| formula | space group | system | method | result | experiment |
|---|---|---|---|---|---|
| (010)-oriented monoclinic Sb2Sc2SeTe5 surface | Cm | 8.0 Å thick film | DFT (PBEsol) | ionization energy 4.9 eV | - |
| (100)-oriented monoclinic Cu-Al compound Cu4Al3 surface | C2/m | 12.7 Å thick film | PW91 | work function 4.2 eV | - |
| trigonal BaSi2 | P-3m1 | - | r2SCAN meta-GGA | lattice constant a 4.057 Å; lattice constant c 5.378 Å | a = 4.047, c = 5.33 Å (high-pressure form, EuGe2 type, X-ray diffraction) |
| PtS2 (platinum sulfide) | - | nanosheet | HSE06 hybrid DFT | calculated band gap 2.6 eV | - |
| trigonal In2GaAs3 (indium gallium arsenide) | P3m1 | (11-20) slab, 10.7 Å thick film | HSEsol | calculated smallest direct gap 1.233 eV | - |
| GaAlO3 | P-1 | Cd substituting for Al, 1 in 6 | DFT (PBE) | calculated widest gap near the Fermi level 2.796 eV; calculated gap between filled and empty levels 0.000 eV | GaAlO3 (alloy, R-3c): band gap = 6.45 eV (film, XPS energy-loss onset) |
| PbF2 (lead fluoride) | - | slab model of the (001) surface, ca. 8 Å thick, outermost lead exchanged for strontium | HSE06 hybrid DFT | calculated smallest direct gap 6.148 eV | - |
| (010)-oriented C49 Ge2Hf surface | - | 14.7 Å thick film | DFT (PBEsol) | mean distance to the nearest neighbour 2.693 Å; distance between the film's outermost nuclei 12.84 Å; shortest distance between two atoms 2.624 Å | - |